Simulation summary

r2SCAN+rVV10 predicts that tin monosulfide in Cc (nonmagnetic calculation) has a volume of 25.7 Å³ per atom. Measurements on SnS (Pnma) find a volume of 24.19 Å³/atom (diffraction).